SnSb2Te4, 2D form, biaxial strain ε∥ = -1.5% | DFT-LDA | electron affinity: 4.00 eV
Ga3AlP4 [No. 38], pressure: 3 GPa | PBE+D3 | mean electron effective mass: 0.35 electron masses
GaAl3O6 [No. 148] | HSE06@PBE | calculated band gap: 6.45 eV [lab value: GaAl3O6 (alloy, R-3c): band gap = 7.88 eV (film, XPS energy-loss onset)]
Ga5AlAs6 [R3] | GGA-PBE | lowest optical phonon at the zone centre (negative if imaginary): 57.80 cm⁻¹
lithium chloride (LiCl) [No. 186], +1.6% axial strain in the [0001] direction | PET-OMat-S (machine-learned potential) | volume: 21.0 Å³ per atom [lab value: unstrained LiCl (Fm-3m): volume = 17.00 Å³/atom (diffraction)]
Fe8CuNi3 [No. 164] | EAM (force field) | elastic constant C44: 35.87 GPa | Poisson's ratio (Hill average): 0.368 | longitudinal speed of sound in a polycrystal: 4.736 km/s | transverse speed of sound in a polycrystal: 2.167 km/s | elastic Debye temperature: 321.9 K
L12 NiAu3 [Pm-3m] | GGA-PBEsol (remark: without LO-TO splitting) | highest zone-center phonon frequency: 177 cm⁻¹
TaW2MoN4 [No. 164], -2.4% isotropic strain within the (0001) plane | r2SCAN meta-GGA | lattice constant a: 2.791 Å | lattice constant c: 11.74 Å | density: 14.69 g/cm³ | mean distance to the nearest neighbour: 2.172 Å | shortest distance from N to its first shell of neighbours: 2.160 Å | longest distance from N to its first shell of neighbours: 2.198 Å
AsAlNSb [No. 156], fixed InAlNSb cell | GGA-PBEsol | density of states within about 0.2 eV of the Fermi level: 0.336 states/eV per atom
BiInSb2Te6 [No. 160] | DFT-LDA | density of states at the Fermi level: 0.028 states/eV per atom | shear modulus (Hill average): 15.58 GPa | Young's modulus (Hill average): 41.54 GPa | elastic constant C11: 73.97 GPa | elastic constant C12: 30.20 GPa | elastic constant C13: 30.51 GPa
diarsenic triselenide (As2Se3), 2D form, uniaxial Δa/a0 = +2.4%, with a the shortest lattice vector | HSE06+D3(BJ) | calculated smallest direct gap: 1.248 eV
FeCoTe2 [Imm2] | GGA-PBEsol | lattice constant a: 3.933 Å | lattice constant b: 10.20 Å | lattice constant c: 6.819 Å | density: 8.979 g/cm³ | mean distance to the nearest neighbour: 2.527 Å | shortest distance from Te to its first shell of neighbours: 2.560 Å
scheelite LuNbO4 [I41/a], at 5 GPa | HSE06@PBE | calculated band gap: 5.86 eV
SnGeSb4Se8 [Cm] | PET-OMAD-S (machine-learned potential) | formation energy: -0.21 eV per atom
YAl3O6 [No. 146], +2.4% axial strain in the [0001] direction | HSE06@PBE | calculated band gap: 6.97 eV
PtPdNi2 [No. 12] | GGA-PBEsol | net magnetic moment: 0.50 μB per atom